Ag$_2$MgGeO$_4$ in Pc by HSE => calculated minimum direct band gap 2.30 eV
trirutile-type NiTa$_2$O$_6$ by r²SCAN => compression modulus 210 GPa
zinc-blende InP in F-43m by an independent-particle absorption spectrum (r2SCAN+rVV10, shifted to HSE06's gap) => photovoltaic efficiency limit for an absorber thickness of 30 nm 8.6 %, calculated blueshift of the optical absorption onset from the electronic band gap 0.04 eV, Δn at 589 nm 0.000, refractive index n (λ = 589 nm) 3.40 [experiment: refractive index 3.17 (at 1500 nm)]
La$_8$Nb$_7$VO$_{32}$(010) slab in P2 by r2SCAN+rVV10 => surface formation energy 0.9 J/m²
Na2LiAu4 in R-3m by r²SCAN => G 17 GPa, Young's modulus E 46 GPa
Nd$_2$MgO$_4$ in Pnma by r²SCAN => E$_f$ -3.2 eV atom⁻¹
Cs2PaF7 in C2/c by HSE06, on the structure from r2SCAN, of the electrons alone, at long wavelengths => birefringence at the HSE06 level 0.007, n$_{HSE06}$ 1.549
MgSc$_4$S$_7$(101) slab in Cm by r2SCAN+rVV10 => surface formation energy 0.7 J/m²
Ag2Cu2TiS4 in I-42m by r2SCAN+rVV10 => average volume per atom 20 Å^3/atom
Na5GaGe2 in Ibam by HSE => calculated E$_{gap}$ 0.0 eV
HgZn$_2$SeS$_2$ in Cmc2$_1$ by a fit to the RPA's screening (on r2SCAN's bands) => inverse range of the dielectric screening 1.24 Å⁻¹
CoRu$_3$ in P6$_3$/mmc by DFT-LDA => average volume per atom 12 Å^3/atom
SrCaCd$_2$O$_4$ in Cmmm by HSE => calculated minimum direct band gap 1.54 eV, calculated fundamental gap including spin–orbit effects 1.53 eV
monoclinic HfO2 in P21/c by r²SCAN => G 103 GPa, Young's modulus E 265 GPa [experiment: shear modulus 109.2 GPa (powder, sonic resonance at room temperature), Young's modulus 240 GPa (monoclinic, 298 K)]
langasite-type Ba$_3$Ga$_3$TaSi$_2$O$_{14}$ by r²SCAN => lattice thermal conductivity κ$_a$ at 300 K from r2SCAN BTE calculations 2.52 W m⁻¹ K⁻¹, b-axis lattice thermal conductivity at 300 K from the Boltzmann transport equation with r2SCAN 2.52 W m⁻¹ K⁻¹, lattice thermal conductivity κ$_L$ in the c direction at 300 K from the phonon BTE with the r2SCAN functional 3.79 W m⁻¹ K⁻¹, MFP below which phonons contribute 50% of κ$_{lat}$ at 300 K (r²SCAN, BTE) 48.0 nm, κ$_L$ (avg., isotopically pure, 300 K, r2SCAN-BTE) 2.96 W m⁻¹ K⁻¹, four-phonon contribution to the total scattering rate of heat-carrying phonons at 300 K (BTE, r2SCAN) 7.0 %
CaMgZnAs$_2$ in P3m1, temperature: 900, bands: hse06, doping: 20 by Boltzmann transport with scattering in proportion to the density of states (r2SCAN's bands fitted to HSE06's, with spin-orbit coupling) => thermopower at 900 K for electron doping of 10²⁰ cm⁻³ in the DOS scattering model -117 uV/K, Seebeck coefficient α at 900 K for 10²⁰ cm⁻³ hole doping with relaxation time τ ∝ 1/DOS 143 uV/K
ZrTiTe$_4$ in P2/m by r²SCAN => r2SCAN plasma frequency 1.84 eV, r2SCAN resistivity of a square wire of width 8 nm at 300 K 143.5 μΩ·cm, r2SCAN electron-phonon resistivity at 77 K in the Ziman approximation 30.31 μΩ·cm, τ$_{Drude}$ (300 K, r2SCAN) 9.4 fs, phonon-limited temperature coefficient of resistivity α (r2SCAN, 300 K) 0.347 % per K, ratio of the largest to the smallest principal resistivity 6.98
Bi$_6$SnO$_{12}$ in R-3 by r²SCAN => calculated E$_{gap}$ 0.0 eV
HgTe in F-43m by GGA-PBEsol => compression modulus 42 GPa [experiment: bulk modulus 42.3 GPa (zincblende)]
Nb$_3$MoSe$_8$ in Pm by optB86b-vdW => net magnetization 0.0 μB/atom
Ti$_2$GaN MAX phase by anisotropic Eliashberg theory in PBEsol => critical temperature within the anisotropic Migdal–Eliashberg formalism 0.0 K
rutile GeO2 in P42/mnm by r²SCAN => net magnetization 0.0 μB/atom
Mn$_5$Fe$_2$(110) slab in C2/c by r²SCAN => surface formation energy 1.9 J/m²
Ca$_3$Ni$_2$Sn$_7$ in Cmmm, wavelength: 555, thickness: 200 by GGA-PBEsol => CIE 1976 colour parameter b* -5, CIE 1976 a,b chroma 5, α$_{sol}$ (flat surface) 37 %, visible light transmittance of a film 200 nm thick 0.00 %, hyperbolic bandwidth 0.00 eV, reflectance difference between polarizations at 555 nm 9 points
Cu(BF$_4$)F(010) slab in C2/c by r²SCAN => surface formation energy 0.2 J/m²
Cs2TlRuF6 in Fm-3m by r²SCAN => G 14 GPa, Young's modulus E 38 GPa
ZrMn$_6$GaSn$_5$ in P-6m2 by r2SCAN+DMFT at 600 K with a fixed double counting => DMFT luminous transmittance of a 10 nm thick metallic film 20 %, paramagnetic gap from the DMFT optics calculation 0.0 eV, DMFT optical spectral weight below 0.5 eV relative to band theory 64 %, α(5000 nm) from DMFT 20.2 per μm, 5000 nm optical reflectivity within DMFT 78 %, DMFT solar absorptance of a flat surface 43.5 %
Sc$_2$S$_3$ in Fddd by an independent-particle absorption spectrum (r2SCAN, shifted to HSE06's gap) => calculated blueshift of the optical absorption onset from the electronic band gap 0.81 eV, Δn at 589 nm 0.007, refractive index n (λ = 589 nm) 2.87
ScNi4Sn in F-43m by r²SCAN => average volume per atom 13 Å^3/atom [experiment: volume 13.67 Å³/atom (diffraction)]
Ca2RuO4 in P21/c by r²SCAN => highest magnetic moment on any atom 1.12 μB, spontaneous magnetization 0.27 T, abs(P(E$_F$)) 100 %, magnetic energy difference ΔE = E$_{other}$ − E$_{FM}$ (lowest-energy other order) 6 meV per magnetic atom [experiment: Ca2RuO4 (Pbca): ordered moment 1.3 μB (for Ru, by neutron diffraction, on a powder)]
Tl2Ag2SnTe4 in Fmm2 by r²SCAN => density ρ 7.27 g/cm3, signed distance to the hull of all other phases (positive above) -3 meV/atom, cohesive energy 2.73 eV atom⁻¹
Mg2PN3 in Cmc21 by DD-RSH-CAM => calculated E$_{gap}$ 6.1 eV [experiment: band gap 5.0 eV (powder, diffuse reflectance)]